{"compound": "ZrP2O6F2", "space_group": "P-3m1, No. 164", "system": "free-standing 2D crystal, 1-layer", "method": "r²SCAN+D3(BJ)", "cleavage energy Ecl [J m-2]": 0.26}
{"compound": "PdAu6Sn", "space_group": "P-6m2, No. 187", "system": "Sb-for-Sn substitution, 1 out of 6", "method": "r²SCAN", "substitutional energy [eV]": 0.47}
{"compound": "Nb4Ni (010) surface", "space_group": "Fmmm, No. 69", "system": "6.4 Å thick film", "method": "r²SCAN", "work function Φ [eV]": 4.40}
{"compound": "Nb2MoCo (110) surface", "space_group": "Fm-3m, No. 225", "system": "4.4 Å thick film", "method": "HSE06", "magnetization M [μB per atom]": 0.34}
{"compound": "Ni5Ge", "system": "(100) thin film, about 11 Å thick, with cobalt in place of the outermost nickel", "method": "HISS", "remark": "doubtful", "work function Φ [eV]": 4.05}
{"compound": "KAuI4 (001) surface", "space_group": "P2_1/c, No. 14", "system": "13.5 Å thick film", "method": "PBEsol", "E_vac − E_CBM [eV]": 4.89}
{"compound": "ordered In0.5Al0.5P0.75As0.25", "space_group": "P3m1, No. 156", "system": "neutral Al vacancy defect (next to 1 As and 3 P), supercell of 32 atoms", "method": "r²SCAN", "remark": "doubtful: the moment doesn't fit the electron count, so bands are partly filled on this k-mesh", "net spin magnetisation per cell [μB]": 1.556, "maximum spin magnetic moment on a single atom [μB]": 0.296}
{"compound": "Ga3AlIn2Sb3As3", "space_group": "P1, No. 1", "method": "PBEsol", "reflectance (589 nm) [%]": 42.74, "refractive index n (λ = 589 nm)": 4.156, "imaginary refractive index (589 nm)": 1.565, "refractive index n (λ = 193 nm)": 0.823, "imaginary refractive index (193 nm)": 2.286}
{"compound": "RuAgCu2", "system": "(11-20) thin film, about 8 Å thick, with magnesium in place of the outermost silver", "method": "PBEsol", "average nearest-neighbor distance ⟨dNN⟩ [angstrom]": 2.475, "thickness d from the bottommost to the topmost atom [angstrom]": 7.153, "nearest-neighbor distance between a substituted site and the rest of the film [angstrom]": 2.643}
{"compound": "Sc2Mn2Ga2C (010) surface", "space_group": "C2/m, No. 12", "system": "4.9 Å thick film", "method": "PBEsol+DMFT", "maximum long-time d-shell magnetic moment in the paramagnetic phase [μB]": 3.368, "maximum short-time (τ = 0) d-shell moment [μB]": 3.558}
{"compound": "ilmenite CdSnO3", "space_group": "R-3, No. 148", "system": "Be-for-Sn substitution, 1 out of 8", "method": "PBEsol0", "calculated HOMO-LUMO energy gap ΔEHL [eV]": 1.717, "net spin magnetisation per cell [μB]": 2, "maximum spin magnetic moment on a single atom [μB]": 0.597}
{"compound": "wolframite-type MgWO4", "space_group": "P2/c", "system": "V substituting for Mg, 1 in 4", "observed": "MgWO4 (P2/c): optical gap 4.17 eV (at an unstated temperature, by ultraviolet–visible spectroscopy, on a sample made by solid-state reaction)", "method": "DD-r²SCANH", "calculated largest energy gap near the Fermi level [eV]": 3.061, "calculated HOMO-LUMO energy gap ΔEHL [eV]": 2.215, "net spin magnetisation per cell [μB]": 3, "maximum spin magnetic moment on a single atom [μB]": 2.545}